monoclinic CaBiGaTiO6 in Pc / r2SCANh / theoretical direct band gap 3.77 eV / theoretical SOC-corrected band gap 3.26 eV / mass per unit volume 6.79 g/cm^3 / ΔE vs. competing phases 47 meV atom⁻¹
hexagonal Li4IrN2 in P6_3/mmc / r2SCAN meta-GGA / ΔHf -0.33 eV per atom
orthorhombic MgPt3O6 in Cmmm / r2SCAN, Reuss's bound at 300 K / r2SCAN Reuss-averaged bulk modulus at 300 K 203.7 GPa
tetragonal MgCdSn2P4(001) in I-4 / r2SCAN+rVV10 (remark: may be polar) / surface formation energy 1.00 J m-2
monoclinic Zn2Ge2Sb3As in C2 / r2SCAN meta-GGA / mass per unit volume 5.53 g/cm^3 / ΔE vs. competing phases 26 meV atom⁻¹ / cohesive energy of the solid 2.72 eV per atom
cubic B4AsP3 in P-43m, temperature: 300 / Boltzmann equation in r2SCAN / average lattice thermal conductivity at 300 K (r2SCAN) 334.9 W/(m K) / r2SCAN BTE phonon thermal conductivity κph in the direction of poorest heat conduction at 300 K 334.90 W/(m K) / κL,max/κL,min at 300 K (r2SCAN, BTE) 1.00 / r2SCAN Boltzmann-equation mean phonon linewidth relative to frequency at 300 K 0.14 % / proportion of κL due to wave-like phonon tunnelling at 300 K (Boltzmann equation, r2SCAN) 0.12 %
LaCu2O4 in C2/m / r2SCAN+U / mass per unit volume 5.91 g/cm^3
orthorhombic NiZn2 in Cmcm / r2SCAN meta-GGA / r2SCAN full-QHA average linear CTE at 300 K 17.6 ×10⁻⁶ K⁻¹ / degree of cancellation of the positive thermal expansivity contribution by negative-γ phonon modes at T = 300 K (r2SCAN meta-GGA) 0.00 %
monoclinic Sr3CaHf4O12 in Pm / HSE06 hybrid DFT / theoretical direct band gap 5.91 eV / mass per unit volume 7.47 g/cm^3 / ΔE vs. competing phases 7 meV atom⁻¹
IrZnGa2 in P42nm / r2SCAN meta-GGA / ΔHf -0.41 eV per atom
orthorhombic LaTiCrB6 in Imm2 / r2SCAN meta-GGA / atomic volume 10.2 Å³/atom
cubic Mg3BeTe4 in P-43m / r2SCAN+rVV10 / mass per unit volume 4.04 g/cm^3 / ΔE vs. competing phases 42 meV atom⁻¹ / cohesive energy of the solid 3.26 eV per atom
cubic trifluoramine(110) in P2_13 / r2SCAN+rVV10 / ionization potential 8.78 eV
monoclinic LiYMgMoN4 in Pc / r2SCAN meta-GGA (remark: without LO-TO splitting) / highest Γ-point phonon frequency 865 cm⁻¹
trigonal Ag2Mg2CdTe4 in P-3m1 / r2SCAN+rVV10 / ΔHf -0.53 eV per atom
SrO2 in Immm / G0W0 with spin-orbit coupling / theoretical bandgap 5.61 eV
rhombohedral Ca2CuTa3N6 in R-3m / r2SCAN+rVV10, for the best-conducting or the mean polarisation / first plasmon energy Ep (best-conducting or mean polarisation) 1.48 eV
orthorhombic germanium monoarsenide in Cmcm / r2SCAN meta-GGA / mass per unit volume 5.71 g/cm^3 / cohesive energy of the solid 3.17 eV per atom / Fermi-level density of states 0.32 per eV per atom [lab value: GeAs (tetragonal high-pressure phase (distorted NaCl), quenched, I4mm): density = 6.1 g/cm³ (X-ray density)]
BaCu2GeO4 in I41/acd, temperature: 300 / HSE06 hybrid DFT / lattice part of the thermal conductivity parallel to c at 300 K (Boltzmann transport theory, HSE06 hybrid DFT) 2.05 W/(m K)
BaRu2O8 in Fddd / r2SCAN meta-GGA (remark: the magnetic order is undecided) / largest local moment 0.38 μ_B / spontaneous magnetization 0.13 T / energy of the lowest non-ferromagnetic order relative to the ferromagnetic state 3 meV per magnetic atom
tetragonal Zr4VSi3 in I4/mcm / r2SCAN meta-GGA / ΔHf -0.82 eV per atom
orthorhombic Ta2Nb4InSb in Pmmm, spin-orbit: if heavy / Eliashberg theory (on r2SCAN's linear response, with PBEsol's spin-orbit correction) / ξ_clean 7 nm / r2SCAN Fermi-surface spread of the superconducting gap Δk, including any spin-orbit correction 44 % / r2SCAN λ⟨ω²⟩ with spin-orbit correction where applied 349 meV²
monoclinic NbV3O8 in Cm / r2SCAN+U / net spin moment 0.00 Bohr magnetons per atom
chalcopyrite magnesium silicon diphosphide(110) in I-42d / r2SCAN+rVV10 / ionization potential 5.66 eV
VO in Pmmn, gap: own, wavelength: 589, thickness: 500 / r2SCAN+U with independent particles and r2SCAN+U's gap, where absorption reaches 1 per μm (remark: by direct transitions alone, 0.58 eV above the indirect gap) / optical absorption edge taken at α = 1 μm⁻¹ 2.86 eV
rhombohedral Sc3In3Te4I4(01-12) in R3m / r2SCAN+rVV10 (remark: perhaps lowered by a distortion) / surface formation energy 0.20 J m-2
KBaHfNbO6 in F-43m / G0W0 with the Bethe-Salpeter equation (from r2SCAN) / theoretical Eg^opt (G0W0+BSE) 3.71 eV / lowest direct exciton energy (G0W0+BSE) 3.71 eV / theoretical excitonic binding energy entering the optical bandgap 0.51 eV
La8Pt3Te5 in R-3m / r2SCAN meta-GGA / intermediate-to-maximum principal plasma frequency ratio 1 / solar absorptivity of a planar surface 59 % / luminous transmittance in daylight (10 nm film) 69 % / −ε′/ε″ (633 nm) 0.00 / R(633 nm) 18 % / reflectance contrast between polarisations at 633 nm 7 points
rutile hafnium(IV) oxide, temperature: 300, grain: 20 / r2SCAN meta-GGA / c-axis phonon thermal conductivity κph at T = 300 K (Boltzmann transport equation, r²SCAN meta-GGA) 34.48 W/(m K) [lab value: HfO2 (phase not stated): thermal conductivity = 1.67 W/(m K) (311 K)]
Pb2CdMn2Se3Br4 in C2/m / r2SCAN+U+rVV10 / incompressibility 41 GPa
trigonal Ta(BO3)(TeO3) in P31c / r2SCAN+rVV10 / mass per unit volume 6.07 g/cm^3 / cohesive energy of the solid 6.11 eV per atom
tetragonal AgIn5Te8 in P-42m / r2SCAN+rVV10 / κL along a at 300 K (BTE, r2SCAN) 2.19 W/(m K) / κL along b at 300 K (r2SCAN, phonon BTE) 2.19 W/(m K) / c-axis phonon thermal conductivity κph at T = 300 K (Boltzmann transport equation, r²SCAN meta-GGA) 1.06 W/(m K) / phonon mean free path at 50% cumulative lattice thermal conductivity at 300 K (BTE, r2SCAN) 32.4 nm / r2SCAN-BTE orientationally averaged lattice thermal conductivity at 300 K in the isotopically pure limit 1.83 W/(m K) / Γ_4ph/Γ_total of heat-carrying phonons at 300 K (r2SCAN, BTE) 17.2 % [lab value: thermal conductivity = 1.08 W/(m K) (polycrystal, 295 K, laser flash)]